{"compound": "Y2ScIrS6", "space_group": "P21/c", "method": "HSE06 hybrid DFT", "theoretical band gap [eV]": 1.8}
{"compound": "Sr3LaTi4N8", "space_group": "Cmm2", "system": "double counting: following, bands: r2scan, kelvin: 600, wavelength: 5000", "method": "r²SCAN+DMFT at 600 K with no U on the anions", "PM-phase bandgap Eg in the DMFT calculation of optical spectra [eV]": 0.0, "reflectance at a wavelength of 5000 nm from dynamical mean-field theory [%]": 87, "optical absorption coefficient α at λ = 5000 nm (DMFT) [per μm]": 22.6, "DMFT optical spectral weight below 0.5 eV relative to band theory [%]": 100, "solar-weighted absorptance of a smooth, flat surface from dynamical mean-field theory [%]": 75, "T_vis of a 10 nm metal film from DMFT [%]": 73}
{"compound": "CaHf5TiTaCo7Sb7As", "space_group": "R3m", "system": "temperature: 300", "method": "Boltzmann equation in PET-MAD, on a structure that the potential relaxed and DFT didn't", "relative coherence contribution to the lattice thermal conductivity at room temperature (BTE, machine-learned potential) [%]": 4.56, "MLIP-BTE ratio of four-phonon to total scattering for heat-conducting modes at room temperature [%]": 3.8, "Λ at κ_cum/κL = 0.5 (MLP-based phonon BTE, 300 K) [nm]": 41.5, "BTE-calculated a-axis lattice thermal conductivity κL at room temperature using a machine learning potential (MLP) [W/(m·K)]": 7.78, "MLIP-based phonon thermal conductivity in the b direction at room temperature from Boltzmann transport theory [W/(m·K)]": 7.78, "MLIP-based BTE lattice thermal conductivity along c at room temperature [W/(m·K)]": 2.12}
{"compound": "Sr3CuO4F", "space_group": "P4/mbm", "method": "r²SCAN+U", "net spin moment [μB/atom]": 0.0}
{"compound": "HfZr3Cu4", "space_group": "P4mm", "method": "r2SCAN meta-GGA", "enthalpy of formation [eV/atom]": -0.1}
{"compound": "Co2Be2Si", "space_group": "I4/mmm", "method": "DFT (PBEsol)", "enthalpy of formation [eV/atom]": -0.5}
{"compound": "Y3Zr9Pt9Au3Sb14As2", "space_group": "R3", "method": "HSE06 hybrid DFT", "theoretical band gap [eV]": 1.1}
{"compound": "YFeCoSi2", "space_group": "I-4m2", "method": "r2SCAN meta-GGA", "average volume per atom [Å3/atom]": 15}
{"compound": "PbBi4Ta2O11Te(100) slab", "space_group": "Pmc21", "method": "r2SCAN meta-GGA", "ionisation energy [eV]": 5.5}
{"compound": "galena (PbS)", "space_group": "Fm-3m", "method": "HSE06 hybrid DFT", "remark": "without LO-TO splitting", "highest phonon wavenumber at q = 0 (without LO–TO splitting) [cm⁻¹]": 38, "experiment": "highest zone-centre phonon = 65.04 cm⁻¹ (300 K, zone-centre TO phonon)"}
{"compound": "CaTh4P5", "space_group": "I4/m", "method": "r2SCAN meta-GGA", "polarised reflectance contrast ΔR at 555 nm [points]": 2}
{"compound": "Pb7Bi4Te11Se2", "space_group": "P-1", "method": "r²SCAN+rVV10", "average volume per atom [Å3/atom]": 35}
{"compound": "Ti8N7", "space_group": "Fm-3m", "method": "r2SCAN meta-GGA", "resistivity ρ at 300 K [μΩ-cm]": 51}
{"compound": "Y5Sn2Te5", "space_group": "I4/mmm", "method": "DFT (PBEsol)", "volumetric mass density [g/cm^3]": 6.45, "energy relative to competing phases [meV/atom]": 22, "electronic DOS g(EF) [per eV per atom]": 0.35}
{"compound": "DyTaN2", "space_group": "P63/mmc", "method": "r2SCAN meta-GGA", "volumetric mass density [g/cm^3]": 12.81, "energy relative to competing phases [meV/atom]": 9, "electronic DOS g(EF) [per eV per atom]": 0.03}
{"compound": "Sc3SiSe2", "space_group": "Immm", "method": "r²SCAN+rVV10", "net spin moment [μB/atom]": 0.0}
{"compound": "YSc2Al9", "space_group": "P4/mmm", "system": "temperature: 300", "method": "self-consistent phonons (a learned potential corrected by r²SCAN, on DFT's structure as the potential relaxed it when warm)", "static frequency of the softest supercell mode at room temperature from SCPH with an r2SCAN-corrected MLIP [cm⁻¹]": 60, "static frequency of the softest cell-doubling mode at room temperature (SCPH, r2SCAN-corrected potential) [cm⁻¹]": 60, "static SCPH frequency of the lowest zone-center optical mode at room temperature using an r2SCAN-corrected MLIP [cm⁻¹]": 117, "lattice anharmonicity σ for thermal plus zero-point displacements at room temperature by SCPH with an r2SCAN-corrected machine-learning force field": 0.15, "volume at room temperature from SCPH with an r2SCAN-corrected machine-learned potential [Å3/atom]": 17.98, "vibrational contribution to the free energy at room temperature by SCPH with an interatomic potential corrected to the r2SCAN level [meV/atom]": 11.0}
{"compound": "ZnAl3GeN5", "space_group": "P2221", "method": "DD-r²SCANH with spin-orbit coupling", "theoretical band gap [eV]": 4.5}
{"compound": "Ba8Al16O31", "space_group": "P1", "method": "HSE06, with a core hole", "spread of O 1s binding energies across sites (HSE06) [eV]": 0.55}
{"compound": "Ti16Co13", "space_group": "I-43m", "method": "r2SCAN meta-GGA", "largest atom-resolved magnetic moment [μB]": 1.44, "volume magnetization μ0M [T]": 0.00, "absolute value of the spin polarization at EF [%]": 0.00, "energetic preference for ferromagnetism over the lowest-lying alternative ordering [meV per magnetic atom]": -5}
{"compound": "delafossite CuAlO2", "space_group": "R-3m", "system": "temperature: 300, grain: 20", "method": "Boltzmann equation in r²SCAN", "average lattice thermal conductivity at room temperature from the Boltzmann transport equation with r2SCAN [W/(m·K)]": 62.94, "lowest directional κL at room temperature (r2SCAN, phonon BTE) [W/(m·K)]": 56.38, "mean phonon Γ/ω at room temperature (r2SCAN BTE) [%]": 1.71, "Wigner coherence term as a fraction of the total lattice thermal conductivity at room temperature (r2SCAN, Boltzmann transport) [%]": 0.24, "average lattice thermal conductivity at room temperature for a grain size of 20 nm (r2SCAN) [W/(m·K)]": 16.5, "experiment": "thermal conductivity = 3.5 W/(m K) (delafossite, 298 K, bulk material)"}
{"compound": "C15 Laves phase TaV2", "method": "G0W0@r²SCAN", "inelastic lifetime τ of 2 eV electrons in the G0W0 approximation [fs]": 9.3, "electron inelastic mean free path λ at 2 eV in the G0W0 approximation [nm]": 1.8, "electron inelastic mean free path λ at 5 eV in the G0W0 approximation [nm]": 0.4, "G0W0 quasiparticle lifetime of holes 2 eV below the Fermi level [fs]": 2.4, "hole IMFP at 2 eV (G0W0) [nm]": 0.6}
{"compound": "Li2InGeO3N", "space_group": "Pmn21", "method": "HSE06 hybrid DFT", "average volume per atom [Å3/atom]": 12}
{"compound": "CaRh3CuZn", "space_group": "P-6m2", "method": "r2SCAN meta-GGA", "enthalpy of formation [eV/atom]": -0.3}
{"compound": "Si2BP", "space_group": "I-42d", "method": "r2SCAN meta-GGA", "enthalpy of formation [eV/atom]": -0.2}
{"compound": "Pb3Sb8S15", "space_group": "C2/c", "method": "r²SCAN+rVV10", "bulk modulus [GPa]": 27}
{"compound": "PbBi2S4", "space_group": "R-3m", "system": "no spin", "method": "r2SCAN meta-GGA", "average volume per atom [Å3/atom]": 27, "experiment": "PbBi2S4 (Pnma): volume = 25.19 Å³/atom (diffraction)"}
{"compound": "CsSrAsO3", "space_group": "P213", "method": "an optimally tuned hybrid (PBE-based, with a spin-orbit correction)", "theoretical difference between the minimum direct gap and the fundamental gap with the optimally tuned hybrid functional [eV]": 0.07}
{"compound": "SrBeSi(10-13) slab", "space_group": "P63/mmc", "method": "r2SCAN meta-GGA", "E_vac − EF [eV]": 2.7}
{"compound": "AgTa3O8", "space_group": "P-1", "method": "DFT (PBEsol)", "enthalpy of formation [eV/atom]": -2.5}
{"compound": "MgCdSb2", "space_group": "P212121", "system": "temperature: 900, bands: hse06, carriers: holes, doping: 19", "method": "perturbation theory (r²SCAN)", "high-frequency dielectric constant ε∞ used in the AMSET calculation": 15.8}
{"compound": "KYTe2", "space_group": "R-3m", "system": "carriers: electrons", "method": "PBEsol, with HSE06's band energies", "mobility of electrons along the most favourable axis, calculated with full matrix elements [cm2/V·s]": 54, "electron mobility perpendicular to the c axis in a tetragonal, trigonal or hexagonal crystal [cm2/V·s]": 54, "electron mobility along the c axis of a tetragonal, trigonal or hexagonal crystal [cm2/V·s]": 46, "weighted electron mobility [cm2/V·s]": 80, "electron transport relaxation time τe [fs]": 15, "thermopower magnitude at an electron density of 10¹⁸ cm⁻³ from the same model [μV/K]": 510}